{"compound": "LiAsSe2", "space_group": "P4/mmm", "method": "r2SCAN meta-GGA", "remark": "doubtful", "density of states within about 0.2 eV of the Fermi level [states/eV per atom]": 0.133}
{"compound": "HfWCN", "space_group": "P3m1", "method": "r2SCAN meta-GGA", "formation energy [eV per atom]": -0.69}
{"compound": "La2Ru3Pt3B4", "space_group": "P6/mmm", "system": "(10-10) in-plane biaxial strain of -3%, no out-of-plane cell relaxation", "method": "DFT (PBEsol)", "theoretical band gap [eV]": 0.00}
{"compound": "ordered Mg0.75Zn0.25S", "space_group": "R-3m", "method": "DFT (PBEsol)", "formation energy [eV per atom]": -1.25}
{"compound": "NbN", "space_group": "P6_3mc", "method": "PET-MAD-S 1.6 (machine-learned potential)", "energy relative to the rocksalt structure [meV/atom]": 206.1}
{"compound": "ZnSc2O4", "space_group": "Fd-3m", "method": "r2SCAN meta-GGA", "elastic constant C44 [GPa]": 95.25, "Poisson's ratio (Hill average)": 0.291, "longitudinal speed of sound in a polycrystal [km/s]": 7.870, "transverse speed of sound in a polycrystal [km/s]": 4.274, "elastic Debye temperature [K]": 622.4}
{"compound": "AlGa3N3As", "space_group": "Cm", "method": "DFT (PBEsol)", "formation energy [eV per atom]": -0.42}
{"compound": "wurtzite GaN", "space_group": "P63mc", "system": "-1.5% biaxial strain in the (11-20) plane", "method": "Stillinger-Weber (force field)", "lowest optical phonon at the zone centre (negative if imaginary) [cm⁻¹]": 170.2}
{"compound": "MnNbO4", "space_group": "Cmmm", "method": "DFT (PBEsol)", "remark": "not the ground state", "theoretical band gap [eV]": 0.00}
{"compound": "hexagonal GeSb4Te7", "space_group": "P-3m1", "system": "-1.6% biaxial strain in the (0001) plane", "method": "rVV10", "strain normal to the (0001) plane [%]": 1.761}
{"compound": "ordered Ge0.25Si0.75O2", "space_group": "P-4m2", "method": "r2SCAN meta-GGA", "volume [Å³ per atom]": 17.8}
{"compound": "ordered Rb0.8Li0.2F", "space_group": "R-3m", "method": "SevenNet-0 (machine-learned potential)", "formation energy [eV per atom]": -2.59}
{"compound": "cubic perovskite CsPbBr3", "system": "under uniaxial strain of +3% in the [110] direction, other dimensions fixed", "method": "DFT (PBEsol)", "hole mass (harmonic mean over directions) [m_e]": 0.149, "energy relative to the unstrained cell [meV/atom]": 3.311, "uniaxial stress, positive in tension [GPa]": 0.908, "measured": "unstrained CsPbBr3 (Pnma): hole mass = 0.26 m_e (angle-resolved photoelectron spectroscopy)"}
{"compound": "Nb2CAl MAX phase", "space_group": "P6_3/mmc", "method": "MACE-MPA-0 (machine-learned potential)", "formation energy [eV per atom]": -0.57}
{"compound": "MgAl2SnO6", "space_group": "R32", "system": "at 12 GPa", "method": "optB86b-vdW", "theoretical smallest direct gap [eV]": 1.876}
{"compound": "ordered SrTi0.5Zr0.5O3", "space_group": "P4/mmm", "method": "DFT (PBEsol)", "theoretical smallest direct gap [eV]": 2.091}